DFT results

barium magnesium arsenide BaMg2As2 [No. 12] | HSE12 | computed band gap 1.88 eV
alpha-oxygen [No. 12], at 4.5 GPa | sX-LDA | computed band gap 5.46 eV
VIrGe [F-43m] | PET-OMat-S (machine-learned potential) | lowest zone-center optical phonon frequency (negative if imaginary) 210.6 1/cm | direction-averaged lattice contribution to the thermal conductivity at 300 K 26.12 W/(m K) | average κL at 300 K (isotopically pure) 26.81 W/(m K)
In3P2Sb [No. 119], at 3 GPa | B3LYP | computed band gap 1.09 eV
L12 CrNi3 [Pm-3m] | GGA-PBEsol | density of states within about 0.2 eV of the Fermi energy 1.135 states/eV per atom | mean Fermi speed 1.935 10⁵ m/s | spin polarization around the Fermi energy 77.69 % | maximum local spin moment 2.051 Bohr magnetons
bismuth scandium telluride BiSc3Te6 [No. 160] | r2SCAN+rVV10 (remark: without LO-TO splitting) | highest optical phonon frequency at Γ 249 1/cm
Ag2SiSTe2 [No. 36] | r²SCAN (remark: without LO-TO splitting) | highest optical phonon frequency at Γ 428 1/cm
2H-barium nickelate, -0.75% biaxial strain in the (10-10) plane | r2SCAN+rVV10 | mean atomic volume 12.9 Å^3/atom [measured: unstrained BaNiO3 (P63/mmc): volume = 13.20 Å³/atom (diffraction)]